First-principles data

lithium strontium silver oxide (LiSr2AgO4) (P4/mmm, No. 123) / HSEsol (remark: doubtful) / reciprocal of the direction-averaged inverse hole effective mass 0.961 m_0
rock-salt ZrN (Fm-3m), -2.4% uniaxial strain along [001] / HSE06 / calculated band gap 0.00 eV; vs expt.: unstrained ZrN (NaCl type, Fm-3m): band gap = 0 eV (a metal, no gap)
CaC2-II (C2/c) / r2SCAN (remark: without LO-TO splitting) / ω_max(Γ) 1925 cm^-1; vs expt.: highest zone-centre phonon = 1874 cm⁻¹ (powder, Raman)
Ti2Sn3S7Se3 (P3m1), +1.5% uniaxial strain along [11-20], other dimensions held / HSE06+D3(BJ) / calculated minimum direct band gap 0.881 eV / strain energy 2.477 meV atom⁻¹ / uniaxial normal stress (compression negative) 2.364 GPa
bismuth oxide (Bi4O7) (P-1, No. 2) / evGW0@r2SCAN / calculated minimum direct band gap 2.671 eV; vs expt.: band gap = 1.82 eV (powder, UV-vis diffuse reflectance)
Mg2ScCu3 (P4/mmm) / SG4 / average DOS within approximately ±0.2 eV of the Fermi level 0.459 states/eV per atom
Nb-Rh compound NbRh3 (Pm-3m, No. 221), under biaxial strain of +3% in the (110) plane, other dimensions fixed / PET-OMat-S (machine-learned potential) (remark: without LO-TO splitting) / ω_max(Γ) 195 cm^-1
CsMnSe2 (I-4m2) / r2SCAN / lowest Γ-point phonon frequency excluding acoustic modes (imaginary reported as negative) 64.24 cm^-1